wurtzite boron nitride by GW (G0W0 from PBE) → theoretical smallest direct gap 10.17 eV [observed: BN (hexagonal layered, P63/mmc): smallest direct gap 6.36 eV (film, 300 K, photocurrent excitation spectroscopy)]
RbKMg₂F₆ (P4/mmm, tetragonal) by LDA → theoretical smallest direct gap 7.241 eV
WSeTe (P6̄m2, hexagonal) by HSE06@PBE → theoretical smallest direct gap 1.243 eV
La₂GeSiO₇ (Cm, monoclinic) by WC → theoretical smallest direct gap 4.249 eV
Mg2Cd4ZnSe7 (R3m), +2% uniaxial strain along [0001] by PBE → theoretical smallest direct gap 1.054 eV
BaPbSn₂O₆ (P4/mmm, tetragonal), ε = +1% along [001], all other strain components zero by PBE0 → theoretical smallest direct gap 4.047 eV
wurtzite beryllium sulfide by GW (G0W0 from PBE) → theoretical smallest direct gap 6.593 eV
SnTeO4 (Cmmm), at 5 GPa by PBEsol → theoretical smallest direct gap 1.809 eV
SiGe (Imm2), -2.25% biaxial strain in the (100) plane, other dimensions held by GFN1-xTB (tight binding) (remark: doubtful: the gap is so narrow that the bands may be crossed or inverted) → theoretical smallest direct gap 0.647 eV
ordered Si₀.₂₅Ge₀.₇₅ (P6̄m2, hexagonal) by HSE06 → theoretical smallest direct gap 0.863 eV
orthorhombic-II zirconia by TPSS → theoretical smallest direct gap 3.012 eV [observed: ZrO2 (monoclinic, P21/c): smallest direct gap 5.3 eV (electron energy loss spectroscopy)]
ordered CdS₀.₇₅Te₀.₂₅ (Amm2, orthorhombic) by PBE0@PBE → theoretical smallest direct gap 1.709 eV
rutile (titanium dioxide), -1% strain applied along the [100] axis by GFN1-xTB (tight binding) → theoretical smallest direct gap 1.465 eV [observed: unstrained TiO2 (rutile, P42/mnm): smallest direct gap 3.2 eV]
aluminum antimonide by HSE06 → theoretical smallest direct gap 1.993 eV [observed: smallest direct gap 2.3 eV (zincblende, 295 K, critical point E0, electroreflectance)]
Ge2Bi2Te5 (R3m) by PW91 → theoretical smallest direct gap 0.361 eV
CaSnO₂ (R3m, rhombohedral) by LDA → theoretical smallest direct gap 2.308 eV